Calculated properties

| formula | symmetry | system | measured | method | atomic volume [Å³/atom] |
|---|---|---|---|---|---|
| Ti3MoN2 | Imm2 | -2% biaxial strain in the (100) plane | - | PBEsol | 11.9 |
| ordered Mg₀.₅Zn₀.₅O | #160 | - | - | rigid-ion Morse (force field) | 11.9 |
| GaB₅N₅P | #156 | (0001) biaxial strain, ε = -1.2% | - | PBE | 7.6 |
| FeNbSe₄ | #10 | under 3 GPa pressure | - | rev-vdW-DF2 | 19.0 |
| thorium titanate | #15 | uniaxially strained by +1% along [010] | unstrained ThTi2O6 (C2/c): volume 12.11 Å³/atom (diffraction) | PET-MAD-S 1.6 (machine-learned potential) | 12.2 |
| In5P4Sb | R3m | -3% biaxial strain in the (0001) plane | - | PBEsol | 26.0 |
| Sr2Sn2O5Te | I422 | at 2 GPa | - | MACE-MPA-0 (machine-learned potential) | 16.9 |
| CsAgO | I4/mmm | -0.75% uniaxial strain along [100] | unstrained CsAgO (I4/mmm): volume 26.96 Å³/atom (diffraction) | PBEsol | 26.2 |
| Ca₃Ni₇C₂ | #194 | - | - | PBE | 13.3 |
| In7AlP2As6 | Pm | - | - | PBE+D3 | 27.3 |
| CoPdSi₂ | #4 | - | - | PET-OMat-S (machine-learned potential) | 12.6 |
| Ti | Fm-3m | - | Ti (P63/mmc): volume 17.66 Å³/atom (diffraction) | LDA | 16.1 |
| PdCo₂Ni | #123 | - | - | PBEsol | 11.5 |
| lithium aluminium oxide | #166 | - | LiAlO2 (P41212): volume 10.43 Å³/atom (345 K, diffraction) | rigid-ion Morse (force field) | 9.9 |
| Au₂PbS₃ | #9 | uniaxially strained by +1% along [010] | - | PBE | 35.1 |
| MgCd₃Cu₂O₆ | #156 | - | - | PBEsol | 13.4 |
| zincblende aluminum monophosphide | - | - | - | GFN1-xTB (tight binding) | 21.5 |
| Al₃V₃N₈ | #146 | - | - | PBEsol | 11.4 |
| Ag₂InGaS₄ | #82 | - | - | PBE+D3(BJ) | 22.9 |
| In₄Al₄As₇Sb | #6 | - | - | MACE-MPA-0 (machine-learned potential) | 27.0 |
| AgLi2F3 | Immm | at 4.5 GPa | - | PBEsol | 10.2 |
| AgCuHgI₄ | #16 | (100) biaxial strain, ε = +1.6% | - | SevenNet-l3i5 (machine-learned potential) | 38.3 |
| AlYO₃ | #156 | - | AlYO3 (P63/mmc): volume 12.34 Å³/atom (diffraction) | SevenNet-l3i5 (machine-learned potential) | 12.6 |
| rocksalt gallium monophosphide | - | - | GaP (F-43m): volume 20.24 Å³/atom (diffraction) | RPBE+D3 | 17.2 |
| HgCd₂S₂Se | #156 | - | - | MACE-MPA-0 (machine-learned potential) | 27.9 |
| TiNbRu₂ | #123 | - | - | MACE-MPA-0 (machine-learned potential) | 15.3 |
| zincblende cadmium monosulfide | #216 | uniaxially strained by +1.5% along [001] | unstrained CdS (F-43m): volume 24.81 Å³/atom (diffraction) | Stillinger-Weber (force field) | 25.0 |
| PbSi₂C₂Sn | #156 | - | - | MACE-MPA-0 (machine-learned potential) | 18.1 |
| Mo₄FeCoB₄ | #83 | (110) biaxial strain, ε = -2% | - | MACE-MPA-0 (machine-learned potential) | 10.1 |
| Cr₂AlNbSe₆ | #146 | (0001) biaxial strain, ε = +0.75% | - | PBEsol | 19.7 |
| rocksalt caesium fluoride | - | - | volume 27.11 Å³/atom (diffraction) | r2SCAN | 27.2 |
| NiAs-type nickel monotelluride | #194 | (0001) biaxial strain, ε = +0.5% | unstrained NiTe (P63/mmc): volume 18.15 Å³/atom (diffraction) | r2SCAN | 18.4 |